AlSCl (space group R3m, No. 160), +1.6% uniaxial strain along [11-20]; r²SCAN+D3(BJ); volume 23.1 Å³ per atom
SnSb3 (space group R-3m); MS-PBEl; volume 29.0 Å³ per atom
Ca₅Bi₂O₂ (space group P4/mmm, No. 123), +1.2% biaxial strain in the (001) plane; DFT-HSE06; volume 24.7 Å³ per atom
rock-salt ZnS; SCAN; volume 16.1 Å³ per atom [experiment: ZnS (16-layer polytype, P63mc): volume 19.78 Å³/atom (diffraction)]
RuFe₂ZnC (space group P4/mmm, No. 123), +2.4% uniaxial strain along [001]; WC; volume 11.4 Å³ per atom
Ni9GeSb2 (space group P4/mmm), -3% uniaxial strain along [001]; DFT-PBEsol; volume 11.9 Å³ per atom
SrN₆ (space group P2₁/m, No. 11); PET-OMat-S (machine-learned potential); volume 14.9 Å³ per atom
MnFeCo₂Ni₄ (space group Pmm2, No. 25), -4.5% biaxial strain in the (001) plane; MACE-MPA-0 (machine-learned potential); volume 10.9 Å³ per atom
RhPd₈ (space group I4/mmm, No. 139), +2.25% biaxial strain in the (001) plane; DFT-PBEsol; volume 14.6 Å³ per atom
Y₂Ga₄AlInN₈ (space group Amm2, No. 38); PET-OMat-S (machine-learned potential); volume 13.6 Å³ per atom
Pb₅Se₄Te (space group I4/m, No. 87); rVV10; volume 31.4 Å³ per atom
MoZn (space group I4/mmm, No. 139), -2% biaxial strain in the (100) plane; DFT-r2SCAN; volume 14.5 Å³ per atom